With PET-OMat-S (machine-learned potential), we obtain for Be₂Ge₂AsP₃ [No. 6] an average volume per atom of 18.4 Å^3/atom.
Measurements on Ge (Fd-3m) find a volume of 22.63 Å³/atom (diffraction). With PET-OMat-S (machine-learned potential), we obtain for hcp Ge [No. 194] an average volume per atom of 19.4 Å^3/atom.
With PBE, we obtain for Ga₂Al₃P₂As₃ [No. 44] an average volume per atom of 22.5 Å^3/atom.
With PBE, we obtain for In₃GaAs₂P₂ [No. 38] an average volume per atom of 26.8 Å^3/atom.
With r²SCAN, we obtain for ordered Ge₀.₅Si₀.₅O₂ [No. 20] an average volume per atom of 14.3 Å^3/atom.
With PET-OMat-S (machine-learned potential), we obtain for MnFe [No. 123] an average volume per atom of 11.1 Å^3/atom.
With PET-OMAD-S (machine-learned potential), we obtain for SrAg₂Au₃ [No. 65] an average volume per atom of 20.7 Å^3/atom.
With PET-MAD-S 1.6+D3(BJ) (machine-learned potential), we obtain for ordered In₀.₈Ga₀.₂As [No. 8] an average volume per atom of 26.9 Å^3/atom.
When SrSb2O6 (P-31m) is measured, the volume is 14.35 Å³/atom (294 K, diffraction). Calculations on rosiaite-type SrSb₂O₆ with MACE-MPA-0 (machine-learned potential) yield an average volume per atom of 15.0 Å^3/atom.
Calculations on HfZrO4 [C2/m] with PBE yield an average volume per atom of 14.5 Å^3/atom.
Calculations on LaYO3 [P3m1] with SevenNet-l3i5 (machine-learned potential) yield an average volume per atom of 15.3 Å^3/atom.
With PBE, we obtain for Sb2NbAsO10 [Amm2] an average volume per atom of 15.9 Å^3/atom.